{"formula": "AgAl7", "sg": "Pmmm", "xc": "HSE06", "volume [Å³/atom]": 16.5}
{"formula": "Ti4MoWAl6", "sg": "C2/m", "xc": "HSE12s+SOC", "volume [Å³/atom]": 15.6}
{"formula": "MgSc3Fe2", "sg": "P4/mmm, tetragonal", "xc": "r2SCAN", "remark": "doubtful: the cells may be in different spin or electronic states, so their differences needn't come from the stated change", "volume [Å³/atom]": 17.8}
{"formula": "Cs3Cd2Cl7", "sg": "I4/mmm, tetragonal", "xc": "r2SCAN", "volume [Å³/atom]": 31.8}
{"formula": "ordered CdS0.8Se0.2", "sg": "R3m, rhombohedral", "xc": "PBEsol+U", "volume [Å³/atom]": 25.5}
{"formula": "bcc K", "case": "-1% biaxial strain in the (001) plane", "observed": "unstrained K (Im-3m): volume 72.23 Å³/atom (78 K, diffraction)", "xc": "AM05", "volume [Å³/atom]": 73.6}
{"formula": "ordered In0.5Ga0.5P0.5Sb0.5", "sg": "Pmm2, orthorhombic", "case": "+3% uniaxial strain along [100]", "xc": "HSE06", "volume [Å³/atom]": 27.5}
{"formula": "Zn", "sg": "Fm-3m", "observed": "Zn (P63/mmc): volume 15.21 Å³/atom (diffraction)", "xc": "SCAN", "volume [Å³/atom]": 13.9}